Simulation summary

Crystal, Space group, System, Theory, Remark, Result, experiment
S3SeSnTi, No. 156, "substitutional bismuth on the tin site, 1 in 4", PBE+D3(BJ), doubtful, lattice constant c 11.54 Å; mean distance from the doped site to its 6 nearest neighbours 2.724 Å, -
ferroelectric LiNbO3(11-20) surface, -, 10.3 Å film, r2SCAN+rVV10, -, electron affinity 3.7 eV, LiNbO3 (R3c): electron affinity 1.5 eV
CuZn(11-20) surface, No. 166, 7.9 Å film, DFT-r2SCAN, doubtful, density of states within about 0.2 eV of the Fermi level 0.276 states/eV per atom, -
AlGaO6Ti2, No. 146, -, DFT-HSE06, -, net moment 0.2 μB/atom, -
beta-N4Si3(0001) surface, No. 176, 7.3 Å film, DFT-HSE06, -, calculated band gap 3.1 eV, bulk N4Si3 (amorphous): band gap 5.0 eV (approximate value)
Ni3Ga4, C2/m, -, DFT-PBEsol, -, volume 14 Å³/atom, Ni3Ga4 (Ia-3d): volume 13.27 Å³/atom (diffraction)
GeMoTe3, -, two-dimensional crystal, DFT-PBE, not the ground state, work function 4.9 eV, -
alpha-Sn, No. 227, -, DFT-PBE, -, lattice constant a 6.660 Å; density 5.339 g/cm³; mean distance to the nearest neighbour 2.884 Å; shortest distance between two atoms other than H 2.884 Å, "a = 6.489 Å (α, diamond, below 13 C), density 5.765 g/cm³ (gray tin)"
GaInO6Sc2, No. 146, "substitutional zinc on the gallium site, 1 in 4", DFT-PBEsol, -, substitution energy 3.1 eV, -
Pt4GeSi, C2/m, -, DFT-PBEsol, -, density of states within about 0.2 eV of the Fermi level 0.251 states/eV per atom; shear modulus (Hill average) 65.95 GPa; Young's modulus (Hill average) 179.5 GPa, -
B2 AlSc(110) surface, No. 221, 7.1 Å film, RPBE, doubtful: it includes the strain energy of another functional's geometry, surface energy 1.2 J/m2, -
RuB2, Pmmn, "(100) surface, 8.6 Å film", DFT-r2SCAN, -, work function 5.0 eV, -